Calculated properties

## CuGeAsTe [R3m]
PET-MAD-S 1.6 (machine-learned potential) results
V/N: 25 Å3/atom

## Nb2BSb [P6_3/mmc]
HSE06 results
V/N: 16 Å3/atom

## C15 Ir2Y
AM05+U results
V/N: 17 Å3/atom
measured: volume 17.58 Å³/atom (diffraction)

## antiperovskite Mn4N [Pm-3m]
HISS results
V/N: 14 Å3/atom
measured: volume 11.57 Å³/atom (diffraction)

## La2C [P4/mmm]
r2SCAN results
V/N: 26 Å3/atom

## AuK4RbSb2 [R-3m]
PBEsol+D4+SOC results
V/N: 35 Å3/atom

## BaTe3 [C2/m]
HSE06 results
V/N: 37 Å3/atom

## BeCs4As2 [R-3m]
r2SCAN results
V/N: 44 Å3/atom

## Zn2KRbAs2 [P-3m1]
r2SCAN results
V/N: 27 Å3/atom

## α-diplatinum silicide, +1% axial strain in the [001] direction
r2SCAN results
V/N: 16 Å3/atom
measured: unstrained Pt2Si (I4/mmm): volume 15.49 Å³/atom (diffraction)

## Nowotny–Juza lithium zinc nitride, +1% axial strain in the [111] direction
PET-OMat-S+D3(BJ) (machine-learned potential) results
V/N: 10 Å3/atom
measured: unstrained LiZnN (F-43m): volume 9.67 Å³/atom (diffraction)

## L12 GaNi3
PBEsol results
V/N: 11 Å3/atom

## Al2PSb [Pmc21]
r2SCAN results
V/N: 25 Å3/atom

## AlIn4SbP4 [Imm2]
PET-OMAD-S (machine-learned potential) results
V/N: 26 Å3/atom

## HfZnN2 [P3m1]
LDA results
V/N: 12 Å3/atom

## β-Ga2Se3 [Cc]
r2SCAN+rVV10 results
V/N: 25 Å3/atom
measured: volume 24.56 Å³/atom (diffraction)

## GaAu6Hf [P4/mmm]
PBEsol results
V/N: 17 Å3/atom

## GaIn2AsP2 [I-4m2]
optB86b-vdW results
V/N: 25 Å3/atom

## In2Hf2N [R-3m], under 8 GPa
r2SCAN results
V/N: 18 Å3/atom

## Sn2Ag2Ba [Fmmm]
r2SCAN results
V/N: 27 Å3/atom
measured: Sn2Ag2Ba (I4/mmm): volume 26.26 Å³/atom (diffraction)

## monoclinic diarsenic triselenide, -2% axial strain in the [001] direction
rVV10 results
V/N: 27 Å3/atom
measured: unstrained As2Se3 (P21/c): volume 25.62 Å³/atom (diffraction)

## Lu2YF3Br6 [C2/m], +1% axial strain in the [001] direction
optB88-vdW results
V/N: 28 Å3/atom

## InGa3BSb5 [R3m]
PBEsol results
V/N: 27 Å3/atom

## Al2La6O [Fm-3m]
HSE06 results
V/N: 29 Å3/atom